First-principles data

At the DFT-PBE level, a freestanding sheet of CoRhS2Br2 (on the lattice of CoCrS2Br2) (remark: doubtful) shows a work function of 5.7 eV.
According to MACE-MPA-0 (machine-learned potential), tetragonal MnFePt2 (P4/mmm) (remark: not the ground state) has an energy of formation of -0.3 eV/atom.
According to HSE06@PBE, a freestanding sheet of Ga6Te3Se2S (+2% biaxial strain in its plane) has a theoretical band gap of 2.0 eV.
According to DFT-PBEsol, cubic perovskite PbSnO3 (at 2.5 GPa) has a volume of 13 Å³/atom. When PbSnO3 (Fd-3m) at ambient pressure is measured, the volume is 15.39 Å³/atom (diffraction).
According to DFT-PBE, In3GaS6 (R3) has a theoretical smallest direct gap of 0.390 eV.
At the DFT-PBE level, a freestanding sheet of ordered WSe0.5Te1.5 (remark: without LO-TO splitting) shows a top optical phonon of 260 cm-1.
At the DFT (LDA) level, a sheet of SnPtS2Te2 (remark: doubtful) shows a work function of 4.5 eV.
According to PBE+D3(BJ), CdIn2Se4 (I-42m) has an energy of formation of -0.5 eV/atom.
At the rigid-ion Morse (force field) level, cubic Mg2SiO4 (Fd-3m) (+3.6% shear strain between [001] and [110]) shows an energy relative to the unstrained cell of 4.201 meV/atom and a shear stress of 3.860 GPa.
According to rev-vdW-DF2, trigonal PbBr2 (P-3m1) has a density of 5.750 g/cm³, a mean distance to the nearest neighbour of 3.058 Å, a lattice constant a of 4.414 Å, a lattice constant c of 6.282 Å and a mean distance from the Pb site to its 4 nearest neighbours of 3.058 Å. When PbBr2 (Pnma) is measured, the density is 6.66 g/cm³.
According to DFT-HSE06, monoclinic K3Na3Au6As4 (Cm) has a theoretical smallest direct gap of 0.851 eV.
According to PBE0@PBE, monoclinic ordered Sn0.25Ge0.75O2 (C2/m) (-0.5% biaxial strain in the (001) plane) has a theoretical band gap of 3.4 eV.
At the DFT-PBE level, hexagonal Pd2Ir2GeSi (P-6m2) shows an energy of formation of -0.2 eV/atom.
According to MACE-MPA-0 (machine-learned potential), orthorhombic BaSnZr2O6 (Pmm2) (-3.6% biaxial strain in the (010) plane, other dimensions held) has an energy relative to the unstrained cell of 43.93 meV/atom and a mean in-plane stress, positive in tension of -13.97 GPa.
At the MACE-MPA-0 (machine-learned potential) level, ZrHfCN (R3m) shows an energy of formation of -1.4 eV/atom.
At the DFT-PBEsol level, Ga3PSb2 (Imm2) shows a density of 5.268 g/cm³, a mean distance to the nearest neighbour of 2.456 Å, a lattice constant a of 4.159 Å, a lattice constant b of 12.47 Å, a lattice constant c of 5.878 Å and a mean distance from the Sb site to its 4 nearest neighbours of 2.628 Å.
According to DFT-PBEsol, B2 RuAl (Pm-3m) (-1.5% uniaxial strain along [001]) has a density of 8.110 g/cm³, a mean distance to the nearest neighbour of 2.573 Å, a shortest distance from Ru to its first shell of neighbours of 2.573 Å, a longest distance from Ru to its first shell of neighbours of 2.573 Å and a mean transverse strain of 0.487 %. Measurements on unstrained RuAl (CsCl type (B2), Pm-3m) find a density of 7.87 g/cm³ (theoretical density).
According to MACE-MPA-0 (machine-learned potential), Li3VO4 (Pmn21) has a volume of 11 Å³/atom. As measured, Li3VO4 (Pmn21) has a volume of 10.65 Å³/atom (diffraction).
According to r2SCAN+D3(BJ), trigonal ordered Ga0.5Al0.5Sb (P3m1) has a mean electron mass of 0.07 m_e.
At the HSE06@PBE level, Au3AsS3 (R3m) shows a theoretical smallest direct gap of 1.696 eV.
According to DFT-PBEsol, scheelite ZrGeO4 has a theoretical band gap of 3.9 eV.
According to GFN1-xTB (tight binding), orthorhombic ordered Ge0.75Si0.25 (Pmn21) has a volume of 24 Å³/atom.
According to DFT-PBEsol, rhombohedral YAlO3 (R-3c) (at 2.5 GPa) has a density of 5.483 g/cm³, a mean distance to the nearest neighbour of 1.948 Å and a mean distance from the Y site to its 6 nearest neighbours of 2.417 Å. Measurements on YAlO3 (orthorhombic perovskite, Pnma) at ambient pressure find a density of 5.35 g/cm³.
According to PET-OMAD-S (machine-learned potential), trigonal Cs2PdC2 (P-3m1) has a bulk modulus of 32 GPa.
At the DFT-r2SCAN level, NiSiAs (F-43m) shows a density of states within about 0.2 eV of the Fermi level of 0.526 states/eV per atom and a mean Fermi velocity of 6.266 10⁵ m/s.
At the DFT-PBEsol level, monoclinic ordered NiSn0.75Si0.25 (Pm) (+1.5% biaxial strain in the (010) plane) shows a density of states within about 0.2 eV of the Fermi level of 0.292 states/eV per atom, an energy relative to the unstrained cell of 2.066 meV/atom and a mean in-plane stress, positive in tension of 1.023 GPa.
According to DFT-PBEsol, Cd3In2GeO8 (Cm) (-1.5% biaxial strain in the (001) plane, other dimensions held) has a mean distance to the nearest neighbour of 2.020 Å, a shortest distance from O to its first shell of neighbours of 1.779 Å and a longest distance from O to its first shell of neighbours of 2.230 Å.
At the DFT-PBEsol level, δ2-MoN shows a density of states within about 0.2 eV of the Fermi level of 0.476 states/eV per atom and a mean Fermi velocity of 6.852 10⁵ m/s.
At the PBE+U level, tetragonal Ca3CrO4F (I4/mcm) shows a lattice constant a of 6.401 Å and a lattice constant c of 11.47 Å.
According to DFT-r2SCAN, cubic LaLi2In (Fm-3m) (at 1 GPa) has a volume of 22 Å³/atom.
According to DFT-r2SCAN, orthorhombic WMoSiN (Pmm2) (+3% uniaxial strain along [010]) has a theoretical band gap of 0.0 eV.
According to PET-OMAD-S (machine-learned potential), monoclinic Pb2Hg2SeTe3 (Cm) has a volume of 34 Å³/atom.